## sodium thallium sulfide (NaTlS) (P4/nmm, no. 129)
r²SCAN+rVV10 results
calculated band gap: 1.60 eV

## AgIn3P2Te2 (P-4m2, no. 115)
LDA results
shear modulus (Hill average): 21.15 GPa
Young's modulus (Hill average): 56.69 GPa
elastic constant C11: 91.48 GPa
elastic constant C12: 35.35 GPa
elastic constant C13: 49.74 GPa
elastic constant C33: 79.93 GPa

## strontium silicide (SrSi) (Pnma, no. 62)
r2SCAN results
volume: 27.6 Å³/atom
expt.: SrSi (Cmcm): volume = 27.64 Å³/atom (diffraction)

## ordered Al0.75Ga0.25P0.5As0.5 (Pmm2, no. 25)
PBEsol results
remark: without LO-TO splitting
highest zone-center phonon frequency: 436 cm-1

## silver tantalum oxide (AgTaO3) (R-3c, no. 167)
DD-r²SCANH results
calculated smallest direct gap: 3.385 eV

## tin lead silicide (Sn2PbSi) (I-42d, no. 122), uniaxially strained by -2% along [110]
PBEsol results
remark: without LO-TO splitting
highest zone-center phonon frequency: 325 cm-1

## Nb-Co-Zn compound Nb3Co4Zn (R-3m, no. 166)
MACE-MPA-0 (machine-learned potential) results
volume: 14.0 Å³/atom

## ordered AuSI0.75Br0.25 (P1, no. 1)
HSE06+D3(BJ) results
bulk modulus: 29 GPa

## CaGeSeO6 (P312, no. 149)
LDA results
volume: 11.4 Å³/atom

## La3YIn2Se3S3 (Cm, no. 8)
BEEF-vdW results
density of states within about 0.4 eV of the Fermi level: 0.677 states/eV per atom

## ordered TaNbVAs0.5P2.5 (Cm, no. 8)
vdW-DF3-opt2 results
calculated band gap: 0.00 eV

## scandium aluminum silicide (ScAl2Si) (I4/mmm, no. 139)
SevenNet-l3i5 (machine-learned potential) results
formation energy: -0.40 eV/atom

## Ga5Al2PAs6 (R3m)
LDA results
hole mass (harmonic mean over directions): 0.120 m_e

## In2AlP2Sb (Cm, no. 8)
mBJ results
calculated band gap: 1.05 eV

## lutetium indium gallium nitride (LuIn6GaN8) (P3m1, no. 156)
PBEsol results
formation energy: -0.24 eV/atom

## ordered Sn0.4Si0.6 (Imm2, no. 44), at 6 gigapascals
PBEsol results
remark: without LO-TO splitting
highest zone-center phonon frequency: 485 cm-1